Calculated properties

Formula	Symmetry	System	Method	Remark	Result	experimental value
monoclinic bismuth(III) selenide	C2/m, No. 12	-	r2SCAN+rVV10	without LO-TO splitting	highest Γ-point phonon frequency 191 cm^-1	Bi2Se3 (R-3m): highest zone-centre phonon 174.5 cm⁻¹ (single crystal, Raman scattering)
hexagonal PrPdP	P6₃/mmc, No. 194	electron transport	hybrid DFT (HSE06)	-	Seebeck coefficient α for a doping density of 1e+18/cm³ at 300 K -8 μV K⁻¹; Seebeck coefficient α for a doping density of 1e+19/cm³ at 300 K -8 μV K⁻¹; Seebeck coefficient α for a doping density of 1e+20/cm³ at 300 K -8 μV K⁻¹; Seebeck coefficient α for a doping density of 1e+21/cm³ at 300 K -11 μV K⁻¹	-
orthorhombic Gd₃AlO₆	Cmc2₁, No. 36	-	r2SCAN and HSE06	-	C11 250 GPa; C12 82.7 GPa; C13 97.0 GPa; C22 238 GPa; C23 97.8 GPa; C33 292 GPa	-
monoclinic ZrSeS₂	P2₁/m, No. 11	-	r2SCAN+rVV10 and r2SCAN	-	dimensionless Fröhlich coupling strength for electrons 0.626; electron polaron stabilization energy 20 meV; electron polaron effective mass 0.90 m_e; Fröhlich α (holes) 0.525; polaron binding energy for holes 17 meV; hole polaron effective mass 0.54 m_e	-
tetragonal ordered CdTe₀.₅Se₀.₂₅S₀.₂₅	I4̄2m, No. 121	-	HSE06 + spin-orbit coupling	-	intrinsic charge-carrier density (ni, 600 K) 1.3e+14 cm^-3; intrinsic charge-carrier density (ni, 900 K) 1.3e+16 cm^-3	-
monoclinic BaPd(SO₄)₂	C2/m, No. 12	holes	r2SCAN + spin-orbit coupling	The undoped crystal's own electrons and holes change the coefficient by 10 μV/K or more up to 10¹⁸ per cm³ at 900 K, and the second set's often at heavier doping and lower temperature too. Those values hang on the gap, and on giving electrons and holes the same relaxation time. r2SCAN usually makes a gap too narrow. HSE06 gives these bands a gap of 3.32 eV; The holes are so heavy that they may hop rather than move in bands, which the calculation assumes	Seebeck coefficient α for a doping density of 1e+18/cm³ at 900 K 756 μV K⁻¹; Seebeck coefficient α for a doping density of 1e+19/cm³ at 900 K 599 μV K⁻¹; Seebeck coefficient α for a doping density of 1e+20/cm³ at 900 K 400 μV K⁻¹; Seebeck coefficient α for a doping density of 1e+21/cm³ at 900 K 196 μV K⁻¹	-
orthorhombic La₂Al₂GeS₈	Cmc2₁, No. 36	-	DFT (r2SCAN)	-	average vibrational frequency of the lanthanum atoms 96 cm^-1; average vibrational frequency of the aluminum atoms 342 cm^-1; average vibrational frequency of the germanium atoms 209 cm^-1; average vibrational frequency of the sulfur atoms 241 cm^-1	-
orthorhombic IrAsSe	Pca2₁, No. 29	absolute temperature 300 K	DFT (r2SCAN)	-	third-order anharmonic force in classically sampled thermal configurations as a percent of the harmonic force 10; percentage contribution of four-phonon processes to the scattering of heat-carrying phonons 2; coherences' conductivity κC as a percentage of total lattice thermal conductivity 0.00	-
rhombohedral CdInAsS	R3m, No. 160	absolute temperature 300 K	r2SCAN+rVV10	-	κ_lat (a axis) 13 W/(m K); lattice thermal conductivity κl in the b direction 13 W/(m K); κL along c 13 W/(m K)	-
rhombohedral molybdenum(VI) oxide	R3c, No. 161	absolute temperature 600 K	DFT (r2SCAN)	-	κ_lat (a axis) 2.9 W/(m K); lattice thermal conductivity κl in the b direction 2.9 W/(m K); κL along c 2.9 W/(m K)	-
monoclinic ordered ZrSe₀.₅S₁.₅	C2/m, No. 12	-	r2SCAN+rVV10	-	specific isochoric heat capacity cv at T = 298 K 0.383 J/(g K)	-
monoclinic WO(P₂O₇)	C2/m, No. 12	electron transport	r2SCAN + spin-orbit coupling	-	max. power factor/τ (T = 300 K) 24 ×10¹⁰ W/(m K² s); max. power factor/τ (T = 600 K) 42 ×10¹⁰ W/(m K² s); max. power factor/τ (T = 900 K) 52 ×10¹⁰ W/(m K² s)	-
rhombohedral strontium cyanate	R3c, No. 161	holes	r2SCAN + spin-orbit coupling	-	Seebeck coefficient α for a doping density of 1e+18/cm³ at 600 K 792 μV K⁻¹; Seebeck coefficient α for a doping density of 1e+19/cm³ at 600 K 594 μV K⁻¹; Seebeck coefficient α for a doping density of 1e+20/cm³ at 600 K 395 μV K⁻¹; Seebeck coefficient α for a doping density of 1e+21/cm³ at 600 K 189 μV K⁻¹	-
monoclinic Nb₂O₂(Se₂O₅)(SeO₃)₂	Pc, No. 7	-	DFT (r2SCAN)	-	largest linear electro-optic coefficient 2.32 pm/V; largest EO figure of merit n³r 18.9 pm/V; max. EO figure of merit n³r/εr (εr parallel to the field) 1.43 pm/V	-
rhombohedral germanium monotelluride	-	-	r2SCAN + spin-orbit coupling	The undoped crystal's own electrons and holes change the coefficient by 10 μV/K or more up to 10¹⁸ per cm³ at 600 K and up to 10¹⁹ at 900 K, and the second set's often at heavier doping and lower temperature too. Those values hang on the gap, and on giving electrons and holes the same relaxation time. r2SCAN usually makes a gap too narrow. HSE06 gives these bands a gap of 0.61 eV	undoped conductivity σ divided by scattering time τ at 300 K 0.0010 ×10¹⁸ per Ω m s; undoped conductivity σ divided by scattering time τ at 600 K 0.19 ×10¹⁸ per Ω m s; undoped conductivity σ divided by scattering time τ at 900 K 1.6 ×10¹⁸ per Ω m s	-
Rb10SrSn12	I-43m	-	DFT (r2SCAN)	-	upper limit of the phonon spectrum 152 cm^-1; average phonon frequency 79 cm^-1; Debye temperature from the mean lattice vibrational frequency 151 K; widest gap in the phonon density of states 21 cm^-1; zero-point vibrational energy 14.7 meV per atom; specific isochoric heat capacity cv at T = 298 K 0.239 J/(g K)	-
orthorhombic Ca₂PdF₆	Cmce, No. 64	-	DFT (r2SCAN)	-	√⟨u_a²⟩ of Ca at 298 K 0.085 angstrom; rms displacement of Ca along the b axis at 298 K 0.083 angstrom; rms displacement of Ca along c at 298 K 0.083 angstrom; √⟨u_a²⟩ of Pd at 298 K 0.069 angstrom; rms displacement of Pd along the b axis at 298 K 0.082 angstrom; rms displacement of Pd along c at 298 K 0.082 angstrom	-
hexagonal CrPd₅	P6̄2m, No. 189	-	DFT (PBEsol)	-	plasma frequency per spin channel 2.3 eV; single-spin density of states at the Fermi energy 0.91 per eV per atom; spin-resolved e–ph coupling parameter, either spin 0.52; transport electron-phonon coupling constant for each spin channel 0.54	-
orthorhombic Mg₂VN₃	Cmc2₁, No. 36	-	DFT (r2SCAN)	-	most intense Raman peak 871 cm^-1; integrated intensity of the strongest Raman line as a percentage of the total 43; scattering efficiency of the strongest Raman-active phonon 630 ×10⁻⁹ per cm per sr; combined scattering efficiency of all Raman-active modes 1400 ×10⁻⁹ per cm per sr; average high-frequency dielectric constant ε∞ 5.69	-
Cr2(CN2)3	R-3c	-	DFT (r2SCAN)	-	formation energy per atom -0.3 eV atom⁻¹	-
orthorhombic MnFeP	Pnma, No. 62	-	DFT (r2SCAN)	-	mean Mn on-site force constant 122 N/m; mean Fe on-site force constant 251 N/m; mean P on-site force constant 242 N/m	-
monoclinic CrRhBr₆	C2, No. 5	absolute temperature 300 K	r2SCAN+U+rVV10	-	median vg (heat carriers, lowest-κ direction) 1.1 km s⁻¹; κ-weighted median phonon lifetime for transport along the least conductive direction 27 ps	-
V2O4(SO4)	Pnma	-	r2SCAN+rVV10	has imaginary modes	maximum imaginary frequency in the phonon spectrum (given as negative) -83 cm^-1; upper limit of the phonon spectrum 1387 cm^-1	-
orthorhombic CaRhSn₂	Cmcm, No. 63	-	DFT (r2SCAN)	-	resistivity ρ at 300 K 20 uOhm cm	-